According to PET-OMat-S (machine-learned potential), orthorhombic silver aluminate (-1.2% biaxial strain in the (001) plane) has an atomic volume of 13 Å³ per atom. In experiments on unstrained AgAlO2 (Pna21), the volume is 12.73 Å³/atom (diffraction).

At the DFT (r2SCAN) level, rhombohedral BSiPN4 [No. 146] (+3% biaxial strain in the (10-10) plane) (remark: without LO-TO splitting) shows a top zone-centre optical mode of 1275 cm^-1.

According to DFT (PBEsol), LiTiNO [P-6m2] has a formation energy from the elements of -2.0 eV per atom.

At the r²SCAN+D3(BJ) level, rhombohedral BaSe2O6 [No. 146] (remark: doubtful) shows a directional harmonic mean hole mass ⟨1/m_h*⟩⁻¹ of 2.185 mₑ.

At the hybrid DFT (HSE06) level, monoclinic K4Au4SeS3 [No. 6] shows a calculated energy gap of 3.0 eV.

According to PBEsol+D3(BJ), La2GaSi2 [Immm] (remark: doubtful: it includes the strain energy of another functional's geometry) has a formation energy from the elements of -0.7 eV per atom.

At the r²SCAN+D3(BJ)-ATM level, rhombohedral ordered Cd0.25Zn0.75O [No. 160] shows a formation energy from the elements of -1.5 eV per atom.

At the DFT (PBEsol) level, trigonal TaSi2C3 [No. 156] (+2% uniaxial strain along [0001], other dimensions held) shows a mean density of states in a window of roughly ±0.2 eV centred on E_F of 0.425 states/eV per atom, an elastic strain energy of 6.174 meV/atom and a uniaxial stress σ (positive in tension) of 8.323 GPa.

At the DFT (r2SCAN) level, tetragonal Li2NaTaS4 [No. 111] shows a total (electronic + ionic) dielectric constant of 4.

According to HISS, tetragonal ZrNi6Al [No. 123] has a mean density of states in a window of roughly ±0.2 eV centred on E_F of 0.395 states/eV per atom.

According to DFT (PBEsol), trigonal LuSnSbO6 [No. 149] (remark: doubtful) has a directional harmonic mean hole mass ⟨1/m_h*⟩⁻¹ of 2.962 mₑ.

At the hybrid DFT (HSE06) level, trigonal Ta4Ti2C3 [No. 157] shows a mean density of states in a window of roughly ±0.2 eV centred on E_F of 0.535 states/eV per atom.

According to MS2, orthorhombic bismuth trifluoride [No. 63] has an atomic volume of 14 Å³ per atom. Experimentally, BiF3 (Fm-3m) has a volume of 12.09 Å³/atom (295 K, diffraction).

At the hybrid DFT (HSE06) level, monoclinic Ta3NbAsBi3 [No. 8] (remark: doubtful: it includes the strain energy of another functional's geometry) shows a formation energy from the elements of 0.1 eV per atom.

According to rVV10, monoclinic bismuth selenobromide [No. 11] has a calculated energy gap of 1.1 eV. In experiments on BiSeBr (Pnma), the optical gap is 1.54 eV (light polarised E perpendicular to c).

According to PBEsol+DMFT, tetragonal TiIrCoGe [No. 119] has a largest long-lived d-shell local moment in the paramagnetic state of 0.180 μ_B, a maximum instantaneous local moment of a d shell of 1.555 μ_B and a quasiparticle mass renormalisation of 1.264.